Q: What does r2SCAN meta-GGA give for Hf3SnO8 (I-42m) (+3.6% biaxial strain in the (001) plane)?
A: The minimum optical phonon frequency ω_min at the Γ point (imaginary modes negative) is -42.25 cm-1, the ε∞ (isotropic average) is 4.771, the polarization-averaged long-wavelength refractive index is 2.184 and the birefringence Δn (ne − no) is -0.141.

Q: What does r2SCAN meta-GGA give for antiperovskite SnBa3O?
A: The minimum optical phonon frequency ω_min at the Γ point (imaginary modes negative) is 44.60 cm-1.

Q: What does r2SCAN meta-GGA give for K4H2ClBr (P2/m) (ε_biax = +1.5% in the (001) plane)?
A: The minimum optical phonon frequency ω_min at the Γ point (imaginary modes negative) is 54.26 cm-1.

Q: What does HSE06 hybrid DFT give for SrAlSnH (P3m1)?
A: The minimum optical phonon frequency ω_min at the Γ point (imaginary modes negative) is 104.4 cm-1.

Q: What does r2SCAN+D3(BJ) give for BiSBr (P21/m)?
A: The minimum optical phonon frequency ω_min at the Γ point (imaginary modes negative) is 39.06 cm-1.

Q: What does r2SCAN meta-GGA give for Cd4GeS5 (I4/mmm) (remark: doubtful: differences from other cells or methods may come from unequal k-meshes, smearings or other settings)?
A: The minimum optical phonon frequency ω_min at the Γ point (imaginary modes negative) is -154.2 cm-1.

Task: estimate the DFT (PBEsol) result for FeNi3B2 (Fmm2) (remark: not the ground state).
Answer: minimum optical phonon frequency ω_min at the Γ point (imaginary modes negative) 145.6 cm-1

Task: estimate the DFT (PBEsol) result for LaSr2NaSe4 (P2/m) (-1.5% biaxial strain in (001), no Poisson relaxation).
Answer: minimum optical phonon frequency ω_min at the Γ point (imaginary modes negative) 61.03 cm-1, ε∞ (isotropic average) 5.982 and polarization-averaged long-wavelength refractive index 2.446

Task: estimate the MACE-MPA-0 (machine-learned potential) result for LaThN2I (P21/m).
Answer: minimum optical phonon frequency ω_min at the Γ point (imaginary modes negative) 39.12 cm-1

Q: What does DFT (PBEsol) give for TiWSi3C5 (P3m1) (ε = -2.4% along [11-20], all other strain components zero)?
A: The minimum optical phonon frequency ω_min at the Γ point (imaginary modes negative) is 65.96 cm-1.

Q: What does r2SCAN+D3(BJ) give for SnF3 (C2/m)?
A: The minimum optical phonon frequency ω_min at the Γ point (imaginary modes negative) is 39.13 cm-1.

Task: estimate the DFT (PBEsol) result for Ir2ZrSc (Fm-3m).
Answer: minimum optical phonon frequency ω_min at the Γ point (imaginary modes negative) 92.71 cm-1

Q: What does BLYP give for BaYNO (P4/mmm)?
A: The minimum optical phonon frequency ω_min at the Γ point (imaginary modes negative) is -294.1 cm-1.

Task: estimate the vdW-DF2 result for ordered Sn0.125Ge0.125Si0.75 (Pmm2) (strained +4.5% in shear between [010] and [001]).
Answer: minimum optical phonon frequency ω_min at the Γ point (imaginary modes negative) 73.33 cm-1

Q: What does r2SCAN meta-GGA give for ordered Ge0.125Si0.875 (P-4m2)?
A: The minimum optical phonon frequency ω_min at the Γ point (imaginary modes negative) is 104.5 cm-1, the average κL at 300 K is 70.16 W/(m K), the in-plane (⊥ c) lattice thermal conductivity at 300 K is 78.79 W/(m K), the c-axis lattice thermal conductivity at 300 K is 52.90 W/(m K) and the isotopically pure lattice thermal conductivity κ_pure at 300 K, averaged over x, y and z is 77.66 W/(m K).

Task: estimate the HSE06 hybrid DFT result for Ga (Cmcm) (at 3 GPa) (remark: doubtful: it relaxed to a cell whose proportions differ from the given one's by over 8%).
Answer: minimum optical phonon frequency ω_min at the Γ point (imaginary modes negative) 52.12 cm-1

Task: estimate the rev-vdW-DF2 result for BiIn (P4/nmm) (ε_biax = +0.8% in the (001) plane).
Answer: minimum optical phonon frequency ω_min at the Γ point (imaginary modes negative) 40.74 cm-1

Task: estimate the r2SCAN meta-GGA result for WO3 (P21/c) (strained +3.6% in shear between [001] and [010]).
Answer: minimum optical phonon frequency ω_min at the Γ point (imaginary modes negative) 52.24 cm-1

Task: estimate the r2SCAN meta-GGA result for gamma-TeO2 (P212121) (strained +3% in shear between [010] and [001]).
Answer: minimum optical phonon frequency ω_min at the Γ point (imaginary modes negative) 53.73 cm-1, ε∞ (isotropic average) 4.564 and polarization-averaged long-wavelength refractive index 2.136
In experiments on unstrained TeO2 (P41212), the refractive index is 2.35. In experiments on unstrained TeO2 (alpha, tetragonal paratellurite, P41212), the electronic permittivity is 5.38 (single crystal, along c, 300 K, FT-IR reflectance).

Q: What does Stillinger-Weber (force field) give for CdZn3Se4 (R3m)?
A: The minimum optical phonon frequency ω_min at the Γ point (imaginary modes negative) is 47.70 cm-1.

Q: What does r2SCAN meta-GGA give for TiCdCu2S2Se2 (C2)?
A: The minimum optical phonon frequency ω_min at the Γ point (imaginary modes negative) is 54.32 cm-1.

Task: estimate the DFT (PBEsol) result for wolframite-type WNiO4 (ε_biax = +1% in the (001) plane) (remark: not the ground state).
Answer: minimum optical phonon frequency ω_min at the Γ point (imaginary modes negative) 96.03 cm-1

Task: estimate the PET-OMAD-S (machine-learned potential) result for PbSiP2 (I-42d).
Answer: minimum optical phonon frequency ω_min at the Γ point (imaginary modes negative) 38.06 cm-1

Task: estimate the r2SCAN meta-GGA result for GeSi2 (P-3m1) (at 2 GPa).
Answer: minimum optical phonon frequency ω_min at the Γ point (imaginary modes negative) 79.11 cm-1, average κL at 300 K 84.17 W/(m K), in-plane (⊥ c) lattice thermal conductivity at 300 K 91.09 W/(m K) and isotopically pure lattice thermal conductivity κ_pure at 300 K, averaged over x, y and z 97.70 W/(m K)

Q: What does DFT (PBEsol) give for Ba2AlO3Cl (P4/nmm)?
A: The minimum optical phonon frequency ω_min at the Γ point (imaginary modes negative) is 41.65 cm-1, the ε∞ (isotropic average) is 3.961, the polarization-averaged long-wavelength refractive index is 1.990 and the birefringence Δn (ne − no) is -0.012.

Task: estimate the MACE-MPA-0 (machine-learned potential) result for Ga2SbS4 (I4/m).
Answer: minimum optical phonon frequency ω_min at the Γ point (imaginary modes negative) -33.70 cm-1

Task: estimate the HISS result for LuCoSi (P4/nmm).
Answer: minimum optical phonon frequency ω_min at the Γ point (imaginary modes negative) 107.6 cm-1

Q: What does r2SCAN meta-GGA give for 2-MnP4 (P-1) (+1% biaxial strain in the (010) plane)?
A: The minimum optical phonon frequency ω_min at the Γ point (imaginary modes negative) is 173.2 cm-1.

Task: estimate the SevenNet-0 (machine-learned potential) result for Ni4NbV3 (I4/mmm).
Answer: minimum optical phonon frequency ω_min at the Γ point (imaginary modes negative) -26.36 cm-1

Task: estimate the HSE06+D3 result for Bi4Sb2Se3 (P-3m1).
Answer: minimum optical phonon frequency ω_min at the Γ point (imaginary modes negative) -44.39 cm-1

Task: estimate the DFT (PBEsol) result for NiRuMo2 (Pmmm).
Answer: minimum optical phonon frequency ω_min at the Γ point (imaginary modes negative) 107.1 cm-1, electron-phonon coupling constant λ 0.649 and electron mean free path (EMFP) at 300 K 5.095 nm

Task: estimate the PBEsol+D3(BJ) result for CsKLi4AsP (Pmm2).
Answer: minimum optical phonon frequency ω_min at the Γ point (imaginary modes negative) 55.90 cm-1